GaAlO3(11-20) surface (R3c) (7.4 Å thick film) was studied in HSE06@PBE, where its computed minimum direct band gap equals 3.795 eV. Experimentally, GaAlO3 (alloy, R-3c) has a band gap of 6.45 eV (film, XPS energy-loss onset).
Within PBE+D3, RbAgC2N2 (R-3) (remark: doubtful: it includes the strain energy of another functional's geometry) is found to have a formation energy from the elements of -0.02 eV per atom.